Calculated properties

[r²SCAN] hexagonal Hf5CoSn3 (P63/mcm, No. 193): volume = 20.4 Å³ per atom
[r²SCAN] cubic BaZn (Pm-3m, No. 221): volume = 34.0 Å³ per atom
[r²SCAN] orthorhombic Mo3Mn3B4 (Amm2, No. 38): volume = 10.3 Å³ per atom
[r²SCAN] Ti4H9 (I4/mmm): volume = 6.6 Å³ per atom
[r2SCANh] rhombohedral Li2MnWO6 (R3, No. 146): volume = 9.3 Å³ per atom
[PBEsol] rock-salt ScS (Fm-3m): volume = 17.0 Å³ per atom; vs observed: volume 17.23 Å³/atom (diffraction)
[r²SCAN] zinc-blende ZnS (F-43m): volume = 19.6 Å³ per atom; vs observed: volume 20.51 Å³/atom (diffraction)
[r²SCAN] orthorhombic YReFe11 (Imm2, No. 44): volume = 13.3 Å³ per atom
[r2SCAN+rVV10] Ruddlesden-Popper Sr2TiO4 (I4/mmm): volume = 13.5 Å³ per atom; vs observed: volume 13.58 Å³/atom (diffraction)
[r²SCAN] trigonal SrZrTeO6 (P312, No. 149): volume = 14.8 Å³ per atom
[r²SCAN] tetragonal SrCaPb6 (P4/mmm, No. 123): volume = 30.5 Å³ per atom
[r²SCAN] orthorhombic Co13Ni3 (Amm2, No. 38): volume = 10.6 Å³ per atom